First-principles data

Ca2CdZn2Te5 (space group I-4m2) by HSEsol => volume 34.6 Å³/atom
RbLuO2 (space group P63/mmc) by r2SCAN meta-GGA => volume 16.3 Å³/atom; vs measured: RbLuO2 (R-3m): volume 15.98 Å³/atom (diffraction)
Sn2CN4 (space group Aea2) by MS0 => volume 18.8 Å³/atom
ordered Mg0.25Zn0.75O (space group I-42m), +1% uniaxial strain parallel to [100] by PET-OMat-S+D3(BJ) (machine-learned potential) => volume 12.1 Å³/atom
Cs2TeF4Cl2 (space group I4/mmm) by optB88-vdW => volume 29.6 Å³/atom
Au3AsSe4 (space group P-43m) by r2SCAN meta-GGA => volume 25.7 Å³/atom
ordered Mg0.75Zn0.25O (space group Pm-3m), at 20 GPa by PET-OMat-S+D3(BJ) (machine-learned potential) => volume 8.6 Å³/atom
CrO (space group P42/mmc) by LDA+U (remark: not the ground state; doubtful) => volume 11.8 Å³/atom
SrSnO3 (space group Imma) by rigid-ion Morse (force field) => volume 13.4 Å³/atom; vs measured: SrSnO3 (Pnma): volume 13.07 Å³/atom (diffraction)
TiCdGa2 (space group P4/mmm) by DFT-LDA => volume 15.8 Å³/atom
CrB-type NiB by HISS => volume 7.7 Å³/atom; vs measured: volume 8.02 Å³/atom (diffraction)
BaCoIrO6 (space group P312) by mBEEF => volume 14.1 Å³/atom
TiO (space group P-62m) by DFT (PBEsol) => volume 10.1 Å³/atom; vs measured: TiO (Fm-3m): volume 9.11 Å³/atom (diffraction)
Heusler MnPd2In by DFT-LDA => volume 15.2 Å³/atom
Mo2Ru4CuAl (space group R-3m) by HSE06 hybrid DFT => volume 13.7 Å³/atom
Rh3As2 (space group P-3m1) by SevenNet-0 (machine-learned potential) => volume 16.0 Å³/atom
LiAgCu (space group P3m1) by rMS-RPBEl => volume 14.6 Å³/atom
CaPbS2 (space group C2/m) by PET-OMAD-S (machine-learned potential) => volume 24.2 Å³/atom
AgRhSe2 (space group R-3m) by r2SCAN meta-GGA => volume 19.4 Å³/atom
AgBr3 (space group R-3m) by PET-MAD-S 1.6 (machine-learned potential) => volume 31.9 Å³/atom
Ti4RhPd (space group P4/mmm), (001) in-plane biaxial strain of -1% by AM05 => volume 15.1 Å³/atom
Zr6CuGa (space group Pm-3) by rSCAN => volume 20.2 Å³/atom
K2HSCl (space group P21/m) by PET-MAD-S 1.6 (machine-learned potential) => volume 26.4 Å³/atom
Na2LiRhH6 (space group P-3m1), +1.6% biaxial strain in the (0001) plane by PET-MAD-S 1.6 (machine-learned potential) => volume 11.8 Å³/atom
CuZn3Te4 (space group P-43m), (110) in-plane biaxial strain of +2% by HSE06 hybrid DFT => volume 28.4 Å³/atom
Cu5Si (space group Cmmm) by DFT-LDA => volume 11.2 Å³/atom
V2CdCl6 (space group C2/m) by HSE06+D3(BJ) (remark: not the ground state) => volume 22.1 Å³/atom
Ta2VNi (space group P4/mmm) by r2SCAN meta-GGA => volume 14.9 Å³/atom
ordered Mg0.25Cd0.25Zn0.5Se (space group Pmm2) by DFT-LDA => volume 24.2 Å³/atom
ordered In0.5Ga0.5S0.5Se0.5 (space group P3m1), (0001) in-plane biaxial strain of -0.75% by r2SCAN+D3(BJ) => volume 25.1 Å³/atom
MnRh (space group Pm-3m), +1.6% biaxial strain in the (110) plane by r2SCAN+rVV10 => volume 14.0 Å³/atom; vs measured: unstrained MnRh (Pm-3m): volume 14.20 Å³/atom (diffraction)
Mo2RhNi (space group P4/mmm) by r2SCAN+rVV10 => volume 13.6 Å³/atom